C3 Os1 W3 (P3m1, #156) by r²SCAN+rVV10 -> formation energy -0.1 eV atom⁻¹
SrSb (Pmmn) by r²SCAN -> formation energy -1.2 eV atom⁻¹
C1 Ca6 La3 (R-3m, #166) by GGA-PBE -> formation energy 0.0 eV atom⁻¹
Hf1 O5 Te1 Zr2 (Pmmn, #59) by HSE -> calculated minimum direct band gap 1.72 eV
Co2 F10 Mn3 (C2/m, #12) by r²SCAN+U -> calculated band gap 3.5 eV
ScMgAl (Cmmm) by r²SCAN -> formation energy -0.3 eV atom⁻¹
SrTb2Mg2 (I4/mmm) by GGA-PBE -> formation energy 0.0 eV atom⁻¹
B3 Fe1 Ta1 (Cmcm, #63) by r²SCAN -> maximum magnetic moment on an individual atom 1.70 μ_B, magnetization 0.00 T, magnitude of the spin polarization at the Fermi level 0.0 %, lowest energy among non-FM spin configurations, referenced to FM -61 meV per magnetic atom
Al3 B1 O6 (P21, #4) by r²SCAN -> r2SCAN high-frequency relative permittivity 3.01
B2 Bi3 Cs5 S10 (P2/m, #10), gap: HSE06, wavelength: 589, thickness: 500 by an independent-particle absorption spectrum (r²SCAN+rVV10, shifted to HSE06's gap) -> calculated energy of the absorption threshold above the fundamental gap 0.23 eV, polarization anisotropy of the absorption onset 0.31 eV, abs. coeff. (589 nm) 0.00 per μm, theoretical maximum solar cell efficiency for a film 500 nm thick 13.4 %
Ba2MnF6 (I4/mmm) by r²SCAN+U -> volumetric mass density 5.19 g cm⁻³, E_hull (compound itself excluded from the hull) 22 meV per atom
UB9 (R-3m) by GGA-PBE -> volumetric mass density 6.55 g cm⁻³, E_hull (compound itself excluded from the hull) 51 meV per atom, E_coh per atom 6.52 eV atom⁻¹, N(EF) 0.30 per eV per atom
Mg6As2O11 (P-1) by GGA-PBE -> magnetic moment per atom 0.0 μB/atom
Ba1 Co1 I1 O6 (P312, #149) by r²SCAN+U -> V/N 14 Å^3/atom
Cs7 P2 Pd1 (Cmcm, #63) by r²SCAN -> formation energy -0.3 eV atom⁻¹
2H-BaMnO3 (P63/mmc) by r²SCAN -> reaction energy for O2 evolution 6.13 eV per molecule, mass loss as O2 in the first decomposition step 1.7 %
Cl1 La1 O2 Pb1 (P21/m, #11) by r²SCANh -> V/N 23 Å^3/atom
BaPb2F6 (P-3m1) by r²SCAN -> V/N 18 Å^3/atom
Ca1 Fe2 O5 Sr1 (C2, #5) by PBE+U -> formation energy -2.4 eV atom⁻¹
I1 O2 Ta1 (Cmcm, #63) by r²SCAN+rVV10 -> compression modulus 64 GPa
La3 Li3 Sb4 (I-43d, #220) by r²SCAN+rVV10 -> V/N 25 Å^3/atom
Cs2 F6 Na1 Tl1 (Fm-3m, #225) by HSE -> calculated band gap 5.7 eV
BeMnCl4 (Cmcm) by r²SCAN+rVV10 -> V/N 21 Å^3/atom
Na3FeF6 (R-3) by r²SCAN+U -> magnetic moment per atom 0.0 μB/atom
Cr1 Na2 S2 (Cmc21, #36) by r²SCAN -> magnetic moment per atom 0.0 μB/atom
Co1 Li1 O9 P3 (P212121, #19) by r²SCAN+U -> formation energy -2.4 eV atom⁻¹
NiWO4 (Cmcm) by r²SCAN+U -> V/N 13 Å^3/atom; vs experiment: NiWO4 (P2/c): volume 10.65 Å³/atom (diffraction)
B4 H16 Zr1 (P-43m, #215) by r²SCAN+rVV10 -> formation energy -0.2 eV atom⁻¹
Cr1 O4 Sb1 (P-421m, #113) by r²SCAN+U -> V/N 11 Å^3/atom
K1 La1 Te4 (P4/nbm, #125) by r²SCAN+rVV10 -> V/N 36 Å^3/atom
Be1 Ga2 Te4 (I-4, #82) by HSE -> calculated minimum direct band gap 1.91 eV
Li1 Pd7 (Fm-3m, #225) by GGA-PBE -> magnetic moment per atom 0.0 μB/atom